ZrCuSiP (P4/nmm): calculated and measured properties

### Lattice constant c
| source | value | notes |
|---|---|---|
| DFT (PBEsol) | 9.356 Å | calculated |
| r2SCAN meta-GGA | 9.51 Å | calculated |
| lab | 9.446 Å | - |
| lab | 9.447 Å | - |

### Lattice constant a
| source | value | notes |
|---|---|---|
| DFT (PBEsol) | 3.563 Å | calculated |
| r2SCAN meta-GGA | 3.578 Å | calculated |
| lab | 3.567 Å | - |
| lab | 3.566 Å | powder X-ray diffraction |